First-principles data

Formula, Space group, System, Functional, Calculated band gap Eg [eV], measured
trigonal WMoSSe₃, "P3m1, No. 156", "+2% uniaxial deformation along [112̄0], cell otherwise fixed", DFT-LDA, 0.59, -
GeCrTe3, -, sheet, HSE03, 0.68, -
trigonal indium gallium selenide (In₃GaSe₄), "P3m1, No. 156", "(0001)-plane biaxial strain: +1%, cell clamped out of plane", HSE06@PBE, 0.73, -
lead bismuth telluride (PbBi₂Te₄), -, 2D form, vdW-DF-C09, 1.13, -
GaAl3N4, Cm, Cm order with 46% unlike pairs, HSE06@PBE, 4.86, "Al0.75Ga0.25N (alloy, wurtzite, P63mc): band gap = 5.25 eV (film, 300 K, deep-UV photoluminescence)"
monoclinic Na₂BiSbO₄, "C2, No. 5", ordered C2 structure with 100% unlike-atom pairs, HSE06@PBE, 2.06, -
tetragonal barium tin titanium oxide (Ba₃SnTi₂O₉), "P4/mmm, No. 123", "biaxial ε∥ = +0.5%, (100) plane", PBE0+D3(BJ)-ATM, 3.91, -
orthorhombic yttrium indium nitride (Y₂InN₃), "Immm, No. 71", -, HSE06@PBE, 2.42, -